Calculated properties

Cs$_2$K$_2$Ni$_3$F$_{10}$ (#139)
functional: r2SCAN+U
computed least direct gap: 5.09 eV

Na$_3$YCl$_6$ (#148)
functional: PBE
shear modulus: 8.1 GPa
Young's modulus: 21 GPa

La$_3$Au$_3$As$_4$ (#220)
functional: r2SCAN+rVV10
volume: 23.4 Å³ per atom

CoCrAs$_2$S$_2$ (#4)
functional: r2SCAN
computed least direct gap: 1.08 eV

Li$_5$Mg$_3$MoO$_8$F (#146)
functional: r2SCAN
volume: 9.1 Å³ per atom

K$_2$Ni(CO$_3$)$_2$ (#166)
functional: r2SCAN
formation energy: -1.66 eV per atom

CoPt (Pnma)
functional: PBE
density: 15.58 g/cm³
energy above competing phases: 20 meV/atom
cohesive energy: 5.34 eV/atom
states at Fermi level: 1.02 per eV per atom
measured: CoPt (P4/mmm): density = 15.5 g/cm³ (equiatomic permanent-magnet alloy)

α-ThCl$_4$
functional: r2SCAN+rVV10
volume: 26.4 Å³ per atom
measured: ThCl4 (I41/amd): volume = 26.88 Å³/atom (diffraction)

GeTe$_2$ (#122)
functional: HSEsol
net magnetic moment: 0.00 μB per atom

LiZnPO$_4$ (#33)
functional: r2SCAN
computed band gap: 4.93 eV

Ag3K2RbAs2 (R-3m)
functional: a fit to the RPA's screening (on r2SCAN's bands)
inverse range of the screening: 1.16 Å⁻¹

alpha-BeI$_2$
functional: r2SCAN+rVV10
net magnetic moment: 0.00 μB per atom